Calculated properties

Q: What does DFT (r2SCAN) give for tetragonal Sr3Ru2O7?
A: The net moment is 0.34 μB/atom.

Q: What does PBEsol+U give for TaV2MoO6 (R3) (remark: doubtful: the cells may differ in a second way, such as a distortion that only some of them made, so their differences needn't come from the stated change)?
A: The net moment is 0.50 μB/atom.

Task: estimate the DFT (PBEsol) result for KMnBr6 (R-3) (in the KReBr6 lattice).
Answer: net moment 0.40 μB/atom

Q: What does DFT-LDA give for Ti4S5Se2Te (P3m1) (in the Mo4S5Se2Te lattice)?
A: The net moment is 0.02 μB/atom.

Q: What does DFT (PBEsol) give for VHfTaO6 (P42nm)?
A: The net moment is 0.22 μB/atom.

Task: estimate the PBEsol+SOC result for SmSF (P4/nmm).
Answer: net moment 1.65 μB/atom

Task: estimate the DFT (PBEsol) result for Fe2Pt2PdNi2 (C2/m) (+1% uniaxial strain along [001]).
Answer: net moment 1.15 μB/atom

Q: What does DFT (PBEsol) give for LaV2O6 (C2/m)?
A: The net moment is 0.11 μB/atom.

Task: estimate the LDA+SOC result for D019 Fe3Ge ((0001) biaxial strain, ε = -1.2%).
Answer: net moment 1.33 μB/atom
In the lab, unstrained Fe3Ge (hexagonal DO19, P63/mmc) shows a saturation moment per atom of 1.637 μB (5 K, VSM magnetometry).

Q: What does PBEsol+SOC give for SrFeCr2O8 (P-3m1) (-1% uniaxial strain along [11-20])?
A: The net moment is 0.33 μB/atom.

Q: What does v2-sregTM give for Co4Pd3 (I4/mmm)?
A: The net moment is 1.15 μB/atom.

Q: What does DFT (r2SCAN) give for Ni2MnFe (Pmmm)?
A: The net moment is 1.87 μB/atom.

Q: What does DFT-LDA give for awaruite (Ni3Fe)?
A: The net moment is 1.15 μB/atom.
As measured, it has a saturation moment per atom of 1.22 μB (single crystal, 300 K, atomically ordered, volume magnetization).

Task: estimate the DFT (r2SCAN) result for FePd8 (I4/mmm) (AFM, alternating (001) planes).
Answer: net moment 0.00 μB/atom

Q: What does HISS give for Pd4Co3Sn2 (C2/m)?
A: The net moment is 0.70 μB/atom.

Task: estimate the DFT (r2SCAN) result for MgCoFe2B (P4/mmm).
Answer: net moment 1.17 μB/atom

Task: estimate the MS1 result for Y2MnNi4As3 (P-4m2) (on the lattice of Y2MnNi4P3).
Answer: net moment 0.36 μB/atom

Task: estimate the DFT (r2SCAN) result for NiCu2Mn2O6 (R3).
Answer: net moment 0.18 μB/atom

Q: What does r²SCAN+rVV10 give for Hf2CrNi (P4/mmm)?
A: The net moment is 0.39 μB/atom.

Q: What does OFR2 give for MnCo7 (Fm-3m) (at 9 GPa)?
A: The net moment is 1.57 μB/atom.

Task: estimate the DFT (r2SCAN) result for Na3Mn2BiO6 (C2) (+2.25% biaxial strain in the (001) plane, other dimensions held).
Answer: net moment 0.00 μB/atom

Task: estimate the DFT (PBEsol) result for Ir2Co8NiPt (C2).
Answer: net moment 1.18 μB/atom

Q: What does rVV10+SOC give for NpO2F2 (R-3m) (under uniaxial strain of +2% in the [11-20] direction)?
A: The net moment is 0.15 μB/atom.

Task: estimate the LDA (VWN) result for Ir2RhCo4Ni (P4/mmm).
Answer: net moment 0.44 μB/atom